crystal & symmetry & system & method & remark & result & experiment \\
\hline
black phosphorus & Cmce, No. 64 & - & r²SCAN+D3(BJ) & - & V/N 19.4 Å³/atom & volume 19.03 Å³/atom (293 K, diffraction) \\
As1 Ca2 F1 & Pmmn, No. 59 & - & WC & - & calculated E$_g$ 1.09 eV & - \\
YAl3O6 & R-3 & - & TASK & - & conduction-band effective mass 1.77 m0 & - \\
Al2 Ca1 Si1 Sn1 & P3m1, No. 156 & with the lattice vectors of SrAl$_2$SiSn & r2SCAN meta-GGA & - & mean density of states in a window of roughly ±0.2 eV centred on E$_F$ 0.159 states/eV per atom; direction-averaged ω$_p$ 2.074 eV; Drude ħω_p (ab-plane component) 2.409 eV; Drude plasma frequency for light polarized along c 1.139 eV; orientationally averaged ρλ figure of merit 60.41 10⁻¹⁶ Ω m²; ab-plane ρ × λ 46.93 10⁻¹⁶ Ω m² & - \\
La1 Na1 Se1 Te1 & R$\bar{3}$m, No. 166 & - & SevenNet-l3i5 (machine-learned potential) & - & V/N 32.6 Å³/atom & - \\
NaPS3 & Immm & - & r²SCAN+SOC & - & E$_f$ -0.67 eV per atom & - \\
Mg1 Pt1 Zn1 & Pm, No. 6 & - & DFT (PBEsol) & - & softest optical mode frequency at q = 0 (negative if unstable) 78.42 1/cm; λ$_e$-ph 0.342; electron mean free path λ (300 K) 11.04 nm & - \\
Ca5 O6 V1 & C2/m, No. 12 & uniaxially strained by +2% along [010], zero transverse strain & DFT (PBEsol) & not the ground state & net spin moment 0.25 μ_B/atom & - \\
In2AlP2As & Cm & at 1 GPa & SevenNet-0+D3(BJ) (machine-learned potential) & - & V/N 24.1 Å³/atom & - \\
gallium vanadate (GaVO$_4$) & Cmcm, No. 63 & - & r²SCAN+D3(BJ)-ATM & doubtful & conduction-band effective mass 3.41 m0 & - \\
S2 Se2 Sn1 Zn2 & C2, No. 5 & - & r²SCAN+D3(BJ) & - & V/N 23.6 Å³/atom & - \\
Al1 Ga1 In1 N3 & P3m1, No. 156 & - & DFT (PBEsol) & doubtful & static dielectric constant κ 11.3 & - \\
Cd1 S3 Se2 Sn4 & I4mm, No. 107 & - & r2SCAN meta-GGA & - & softest optical mode frequency at q = 0 (negative if unstable) -113.4 1/cm & - \\
Hf3 Ir2 Mo1 & Cmmm, No. 65 & - & HSE06 hybrid DFT & - & calculated E$_g$ 0.00 eV & - \\
Cu3 Mg3 S4 Te2 & P3m1, No. 156 & - & DFT (PBEsol) & - & E$_f$ -0.51 eV per atom & - \\
Al3 Ni1 Ru2 & P4/mmm, No. 123 & - & PET-OMat-S (machine-learned potential) & - & softest optical mode frequency at q = 0 (negative if unstable) 121.4 1/cm & - \\
Ga1 In4 P4 Sb1 & Imm2, No. 44 & - & GFN1-xTB (tight binding) & - & V/N 26.8 Å³/atom & - \\
CaPb2Te3 & Immm & - & DFT (PBEsol) & - & transverse elastic wave velocity in the polycrystal 1.860 km s⁻¹; Debye temperature Θ$_D$ from the average sound velocity 192.2 K & - \\
S4 Se2 Ti3 & C2/m, No. 12 & at p = 2 GPa & r²SCAN+D3(BJ) & - & softest optical mode frequency at q = 0 (negative if unstable) 114.1 1/cm & - \\
Pt2B & Pnnm & - & r2SCAN meta-GGA & - & V/N 13.1 Å³/atom & - \\
As2 Hg1 Sn1 & I$\bar{4}$2d, No. 122 & - & PET-OMat-S (machine-learned potential) & - & G$_{VRH}$ 18.89 GPa; Hill Young's modulus E$_H$ 49.82 GPa; elastic modulus C$_{11}$ 60.34 GPa; elastic modulus C$_{12}$ 37.87 GPa; elastic modulus C$_{13}$ 38.38 GPa; elastic modulus C$_{33}$ 61.52 GPa & - \\
lanthanum ditelluride (LaTe$_2$) & C2/m, No. 12 & uniaxial [100] strain of +1.5% & r2SCAN meta-GGA & - & static dielectric constant κ 22.3 & - \\
Ga3 Gd1 O6 & R3, No. 146 & uniaxial [0001] strain of +1.2% & r2SCAN meta-GGA & - & net spin moment 0.70 μ_B/atom & - \\
Ba2 Br5 & Ibam, No. 72 & biaxially strained by -0.75% in the (001) plane & DFT (PBEsol) & without LO-TO splitting & highest Γ-point phonon frequency 153 1/cm & - \\